First-principles data

formula  space group  case  method  remark  result  measured
CoIrCl₆  C2, #5  nanosheet, 2-layer-thick film  HSE06  -  conduction band minimum below the vacuum level 4.91 eV  -
SnS (tin(II) sulfide)  Pnma, #62  (010) surface plane, 10.0 Å thin film  MS2  doubtful: it includes the strain energy of another functional's geometry  specific surface energy 0.45 J m⁻²  -
ZrRu2  P63/mmc  (10-10) surface, 4.4 Å film  r2SCAN  doubtful: it includes the strain energy of another functional's geometry  specific surface energy 2.53 J m⁻²  -
AlYO₃(11-20) slab  P3m1, #156  9.9 Å thin film  PBEsol  -  ionization energy 5.95 eV  -
NaCl-type tin monoselenide  -  -  PBE  -  bulk modulus K 50 GPa  SnSe (alpha-SnSe, GeS type, orthorhombic Pnma): bulk modulus = 31.1 GPa (synchrotron powder XRD in DAC)
MoGeSi  P2₁/m, #11  -  PBE  -  minimum atomic pair distance r_min 2.476 Å  -
CoTi  -  (110) film, about 8 Å thick  PBEsol  -  vacuum work function 4.16 eV  -
ThCr2Si2-type BaPd₂As₂(100) slab  -  6.7 Å thin film  PBEsol  -  avg. NN distance rNN 2.647 Å; slab thickness between the outermost nuclei 4.601 Å; minimum atomic pair distance r_min 2.450 Å  -
corundum-type titanium sesquioxide(0001) slab  R-3c, #167  6.9 Å thin film  PBE  -  vacuum work function 2.96 eV  Ti2O3 (R-3c): work function = 3.9 eV (single crystal, (10-12) face, UHV cleaved)
Hf7ZrC8  P4/mmm  neutral N interstitial, 32-atom cell  PBE  -  density of states N(E) averaged over approximately EF ± 0.4 eV 0.206 states/eV per atom  -
W₂MoN₃  P-6m2, #187  -  PBEsol  -  volume 10.1 Å³/atom  -
Hf2ZrSe6  C2/m  sheet, 1 layer  PBE+D3(BJ)  -  energy of cleavage 0.43 J m⁻²  -
Hf3TiO8  Fmm2  La substituting for Hf (4-fold site), 1 in 6  PET-OMat-S+D3(BJ) (machine-learned potential)  -  ΔE_sub 2.77 eV  -
ordered AlSe₀.₇₅S₀.₂₅  P3m1, #156  point defect Zn_Al (site 2 of 4), substituted fraction x = 1/16  LAK  doubtful: the moment doesn't fit the electron count, so bands are partly filled on this k-mesh  total spin moment ms of the cell 0.569 μB; largest on-site spin moment 0.036 μB  -
TiMoC  P3m1  (11-20) surface, 7.5 Å film  PET-OMAD-S (machine-learned potential)  -  specific surface energy 3.34 J m⁻²  -
Sn3Se4S2  P-1  sheet, 2 layers  HSE06@PBE  -  calculated lowest direct bandgap 1.798 eV  -
hcp Fe  P63/mmc  -  PBE  doubtful  lattice parameter a 2.458 Å; unit-cell parameter c 3.886 Å; density 9.123 g/cm^3; avg. NN distance rNN 2.406 Å; minimum atomic pair distance r_min 2.406 Å  Fe (Im-3m): density = 7.874 g/cm³ (at STP)
greenockite (cadmium sulphide)  -  (11-20) surface plane, 8.4 Å thin film  r2SCAN  -  calculated band gap Eg 2.29 eV  bulk CdS (wurtzite, P63mc): band gap = 2.45 eV
NiPt(11-20) slab  R-3m, #166  8.0 Å thin film  PBEsol  -  net magnetization 0.57 Bohr magnetons per atom  -
α-V2O5  Pmmn  sheet, 2 layers  r2SCAN+rVV10  -  conduction band minimum below the vacuum level 6.88 eV  V2O5 (Pmmn): electron affinity = 6.46 eV
ordered CdS₀.₅Se₀.₅  R3m, #160  point defect Se_S (q = 0), 28-atom host supercell  PBE  -  average outward displacement of the defect's nearest neighbors 0.087 Å; largest atomic shift in the host crystal 0.089 Å  -
CaN₂ (calcium diazenide)  I4/mmm, #139  -  rSCAN  -  density of states N(E) averaged over approximately EF ± 0.4 eV 0.454 states/eV per atom  -
Sr2OS  R-3m  (11-20) surface, 7.8 Å film  SevenNet-0 (machine-learned potential)  -  specific surface energy 0.58 J m⁻²  -
Sn₄Ge₃C  P-43m, #215  -  PW91  -  volume 26.3 Å³/atom  -
InGa₂AlP₄  C2, #5  -  SevenNet-l3i5 (machine-learned potential)  -  mixing enthalpy with respect to I-42m In₃AlP₄ and I-42m Ga₃AlP₄ 4.675 meV/atom  -
L12 Pt₃Ni  -  -  LDA  not the ground state  density of states N(E) averaged over approximately EF ± 0.2 eV 1.695 states/eV per atom; Fermi velocity averaged over the Fermi surface 2.831 10⁵ m/s; DOS spin polarization near EF -43.72 %; largest on-site spin moment 0.739 μB  -
Y₂Ni₂BiSb  R3m, #160  -  PET-OMat-S (machine-learned potential)  -  bulk modulus K 83 GPa  -
PdNiSi₂(010) slab  Pmn2₁, #31  16.0 Å thin film  LDA  -  vacuum work function 4.97 eV  -
K₂PtC₂  P-3m1, #164  -  r2SCAN  -  calculated width of the largest electronic gap close to EF 1.044 eV; calculated HOMO-LUMO gap 1.044 eV  -
ordered InSe₀.₅S₀.₅  P3m1, #156  -  PBE+D3(BJ)  -  lattice parameter a 3.958 Å; unit-cell parameter c 16.35 Å  -
Co2AlO4  Fd-3m  -  PBEsol  -  formation energy from the elements -1.60 eV/atom  -
tetragonal SiS2  I-42d  (110) surface, 14.0 Å film  PBEsol+D3(BJ)  -  ionization energy 6.77 eV  -